Formula	Space group	System	Method	Remark	Result	measured
AuScO2	No. 166	-	r2SCAN+rVV10	-	ρ 8.33 g/cm³; formation energy with respect to competing phases 28 meV per atom; cohesive energy E_c 5.89 eV atom⁻¹	-
Ga3AsTe2Br2	P3m1	-	HSE06	-	calculated band gap 1.65 eV	-
NbO2(OCN)	No. 7	-	rev-vdW-DF2	-	E_f -1.61 eV atom⁻¹	-
RbZr3C2O2	No. 156	-	phonons alone in r2SCAN, at 300 K	-	electron mean free path λ at room temperature (r2SCAN) 13.2 nm	-
TiIrBi	F-43m	-	r2SCAN+D4	-	cell volume per atom 20.3 Å3/atom	-
Sc2TlN	No. 194	-	PBEsol	-	electrical resistivity of a square nanowire 8 nm wide at room temperature 20.4 micro-ohm cm	-
LiCl3	Pnma	-	r2SCAN	-	E_f -1.02 eV atom⁻¹	-
CaMg2Bi2	No. 194	-	r2SCAN+rVV10	-	lowest optical phonon frequency 27 cm⁻¹; top of the phonon spectrum at Γ with the LO–TO correction applied 242 cm⁻¹; frequency of Ca vibrating in phase with its periodic images 139 cm⁻¹	-
Nb2WSe4Br2	No. 8	-	r2SCAN+rVV10	-	ρ 7.13 g/cm³; cohesive energy E_c 4.87 eV atom⁻¹	-
AgI	No. 63	-	r2SCAN+rVV10	-	E_f -0.20 eV atom⁻¹	AgI (phase not stated): formation enthalpy -61.84 kJ/mol, or -0.3205 eV/atom (298 K)
Co3SiP5	No. 31	no spin	r2SCAN	-	ρ 5.14 g/cm³; cohesive energy E_c 4.40 eV atom⁻¹; total density of states (TDOS) at E_F 0.237 per eV per atom	-
ordered Ba0.5Ca0.5Bi	No. 11	-	r2SCAN+rVV10	-	ρ 6.39 g/cm³; formation energy with respect to competing phases 123 meV per atom; cohesive energy E_c 3.31 eV atom⁻¹; total density of states (TDOS) at E_F 0.14 per eV per atom	-
Nb4NiP	No. 124	-	r2SCAN	-	cell volume per atom 15.6 Å3/atom	-
KZrS2	No. 166	-	r2SCAN+rVV10	-	calculated band gap 0.00 eV	-
AgSbI4	No. 74	-	HSE06	-	calculated minimum direct band gap 1.98 eV	-
K4HgP2	No. 166	-	r2SCAN+rVV10	without LO-TO splitting	highest-frequency Γ mode without LO–TO splitting 335 cm⁻¹	highest zone-centre phonon 341 cm⁻¹ (powder, far-infrared absorption)
half-Heusler MgNiBi	F-43m	-	r2SCAN	-	ħω_p (r²SCAN) 5.69 eV; r2SCAN resistivity of a square wire of width 8 nm at room temperature 20.8 micro-ohm cm; phonon contribution to the electrical resistivity at 77 K (Ziman formula) 1.67 micro-ohm cm; temperature coefficient of the phonon-limited resistivity at room temperature in r2SCAN 0.36 % per K; r2SCAN Drude scattering time τ at room temperature 15.1 fs; maximum-to-minimum directional resistivity ratio from the r²SCAN functional 1	-
Hf3AlN	No. 63	-	r2SCAN+rVV10, from the Fermi surface	-	direction-averaged plasma frequency 3.96 eV	-
Y2ONCl	P3m1	-	r2SCAN+D4	-	E_f -2.86 eV atom⁻¹	-
B20 RhSi	-	-	r2SCAN	-	cell volume per atom 12.8 Å3/atom	RhSi (P21/c): volume 13.04 Å³/atom (diffraction)
NaLaS2	R-3m	-	HSE06	-	calculated minimum direct band gap 3.85 eV	-
Ba2SrNbO5(OH)	No. 4	-	r2SCAN	-	ρ 5.46 g/cm³; formation energy with respect to competing phases 27 meV per atom; cohesive energy E_c 5.74 eV atom⁻¹	-
Sc4Ru7Ge6	No. 229	-	PBEsol, quasi-harmonic to first order	-	average linear thermal expansion coefficient at room temperature (PBEsol) 9.2 10⁻⁶/K; mean linear CTE (300–1000 K, PBEsol) 9.9 10⁻⁶/K; thermodynamic Gruneisen parameter γ_th from PBEsol at room temperature 1.91; thermal pressure coefficient αK_T at room temperature (PBEsol) 4.89 MPa/K	-
Ga2Se3	No. 160	-	r2SCAN+rVV10	-	E_exfol 19.6 meV/Å²	-
Ba2BiI	No. 166	temperature: 600, bands: hse06, doping: 20	Boltzmann transport at a constant relaxation time (r2SCAN's bands fitted to HSE06's, with spin-orbit coupling)	-	thermopower at 600 K for electron doping of 10²⁰ cm⁻³ within the constant scattering time approximation -192 μV K⁻¹; conductivity effective mass at an electron concentration of 10²⁰ cm⁻³ and 600 K 0.41 m_0; Fermi surface complexity factor at 600 K for an electron concentration of 10²⁰ cm⁻³ 3.6; power factor S²σ at optimal electron doping at 600 K for a relaxation time of 10 fs 27.4 μW/(cm K²); best-axis power factor S²σ at optimal electron doping at 600 K for a relaxation time of 10 fs 28.4 μW/(cm K²); n-type PF_best/PF_worst at 600 K and the optimal doping for the best axis 1.1	-
Li6MgF8	Fm-3m	-	r2SCAN	-	net magnetic moment μ 0.00 μ_B/atom	-
LaBiS3	No. 62	-	r2SCAN	-	net magnetic moment μ 0.00 μ_B/atom	-
Heusler Ru2TaAl	Fm-3m	-	r2SCAN	-	cell volume per atom 14.5 Å3/atom	-
KLiSeO3	No. 36	-	r2SCAN	-	ρ 3.25 g/cm³; cohesive energy E_c 3.84 eV atom⁻¹	-
NbI5Cl6	No. 2	-	r2SCAN+rVV10 with independent particles and HSE06's gap, at long wavelengths	-	Δn(ω→0) in the IPA 1.036; zero-frequency IPA refractive index n(0) 2.47	-
BiPtBr	No. 129	-	r2SCAN+rVV10	-	cell volume per atom 25.1 Å3/atom	-
Y2PdGe3	No. 191	-	r2SCAN, for the best-conducting or the mean polarisation	above a zero of ε1 at 0.85 eV that is too damped to count	energy of the lowest-lying plasmon mode for the most conducting or the mean polarization 15.20 eV	-